compound	space group	case	theory	remark	result	measured
TaNb2Mo3(010) slab	Amm2	4.8-Å-thick slab	HSEsol	doubtful: it includes the strain energy of another functional's geometry	E_surf 3.35 J m⁻²	-
MgInVCl6	P312	neutral vanadium interstitial, 27 atoms/cell	DFT (PBEsol)	-	electronic density of states near the Fermi level (within about 0.4 eV) 0.402 states/eV per atom; spin polarization near EF 100 %; cell spin magnetic moment 11 Bohr magnetons; maximum spin magnetic moment on a single atom 2.321 Bohr magnetons	-
SrGaP(010) slab	Pnma	9.1-Å-thick slab	HISS+SOC	doubtful: the gap is so narrow that the bands may be crossed or inverted	calculated Eg^dir 0.075 eV	-
Cu2ZnGa2Se2S3	Cm	-	DFT (PBEsol)	-	enthalpy of formation -0.57 eV per atom	-
TiIr2In	P4/mmm	-	PBEsol+DMFT	-	maximum long-time d-shell magnetic moment in the paramagnetic phase 0.049 Bohr magnetons; max. instantaneous d moment 1.507 Bohr magnetons; quasiparticle mass renormalization 1.047	-
Hf5TiPdSb	Pmm2	-	PET-OMat-S (machine-learned potential)	-	enthalpy of formation -0.28 eV per atom	-
AgGaTe2	I-42d	Lu substituting for Ag, 1 in 8	DFT (r2SCAN)	doubtful	energy of substitution -0.36 eV	-
rhodium(IV) oxide(110) slab	Pa-3	10.2-Å-thick slab	DFT (PBEsol)	-	E_surf 1.90 J m⁻²	-
RhCu7	Fm-3m	neutral vacancy on the copper sublattice (next to 12 Cu), 32 atoms/cell	DFT (r2SCAN)	-	average outward relaxation of the first-neighbor shell around the defect -0.014 Å; maximum host-atom displacement Δr_max 0.014 Å	-
SnPS3	R-3	isolated sheet, number of layers: 3	HSEsol	-	calculated band-gap energy 2.10 eV	-
MgZnSe2	Cm	-	hybrid DFT (HSE06)	-	calculated width of the largest electronic gap close to EF 2.914 eV; calculated ε(lowest unoccupied) − ε(highest occupied) 2.914 eV	-
rubidium(I) oxide(11-20) slab	R-3m	8.3-Å-thick slab	rVV10	-	CBM depth below vacuum 1.95 eV	-
FeIr2Rh(100) slab	I-4m2	7.5-Å-thick slab	DFT (PBEsol)	-	WF 5.15 eV	-
PtZn3	-	(100) surface slab, roughly 8 angstroms thick	HISS	doubtful	WF 4.49 eV	-
Mg3Cd2HgTe6	Cm	neutral Te vacancy (site 6 of 6), 36-atom cell, from the pure elements	DFT (r2SCAN)	-	E_form 3.50 eV	-
BaH2TeO2F4	Pmn21	-	DFT (PBEsol)	-	enthalpy of formation -2.18 eV per atom	-
rocksaline MgMoN2(11-20) slab	-	4.3-Å-thick slab	DFT (PBEsol)	-	E_surf 3.25 J m⁻²	-
MgZr2Al	I4/mmm	neutral Mg vacancy, 32-atom cell, from the pure elements	DFT (PBEsol)	-	E_form 1.78 eV	-
half-Heusler MgPdSb(110) slab	-	11.1-Å-thick slab	hybrid DFT (HSE06)	-	WF 4.40 eV	-
CuAuSn8	C222	-	DFT (PBEsol)	-	electronic density of states near the Fermi level (within about 0.4 eV) 0.434 states/eV per atom; alloy formation enthalpy from the Ccce parent compounds AuSn4 and CuSn4 1.843 meV per atom	-
TiTaB3	Cmcm	(001) surface, 7.7 Å film	DFT (r2SCAN)	-	WF 4.27 eV	-
SrHfPd2	P4/mmm	-	MACE-MPA-0 (machine-learned potential)	-	lowest q = 0 optical phonon frequency ν_opt (minus sign if imaginary) 67.38 cm^-1	-
Nb12MoAl3	Pmmm	Hg substituting for Al (site 1 of 2), 1 in 6	optB88-vdW	-	electronic density of states near the Fermi level (within about 0.4 eV) 0.985 states/eV per atom	-
FeIr3	Pm-3m	Mo substituting for Fe, 25% Mo	PBEsol+DMFT	-	maximum long-time d-shell magnetic moment in the paramagnetic phase 1.398 Bohr magnetons; max. instantaneous d moment 2.228 Bohr magnetons	-
La3Ru	Pnma	ruthenium-site platinum, site fraction 1/8	DFT (r2SCAN)	-	electronic density of states near the Fermi level (within about 0.4 eV) 1.094 states/eV per atom	-
Pt7Cu	Fm-3m	Rh substituting for Pt (next to 12 Pt), 1 in 28	DFT (PBEsol)	-	energy of substitution -0.07 eV	-
Ag5Cu3	Pmm2	-	DFT (r2SCAN)	-	electronic density of states near the Fermi level (within about 0.4 eV) 0.267 states/eV per atom	-
MgPd7Te2	I4/mmm	neutral vacancy on the tellurium sublattice, 30-atom simulation cell, with respect to the elemental phases	DFT (r2SCAN)	-	E_form 2.54 eV	-
Sc2ZnAl3(10-10) slab	P63/mmc	4.6-Å-thick slab	SG4	doubtful: it includes the strain energy of another functional's geometry	E_surf 1.53 J m⁻²	-
wolframite-type ScNbO4	P2/c	(010) surface, 5.7 Å film	mBEEF	-	calculated band-gap energy 4.41 eV	bulk ScNbO4 (monoclinic wolframite-type, P2/c): band gap = 4.8 eV (powder, UV-vis diffuse reflectance)
ScMnGe(001) slab	I4/mmm	20.1-Å-thick slab	DFT (PBEsol)	-	E_surf 0.96 J m⁻²	-
MgPSe3	-	sheet	HISS	-	calculated width of the largest electronic gap close to EF 3.643 eV; calculated ε(lowest unoccupied) − ε(highest occupied) 3.643 eV	-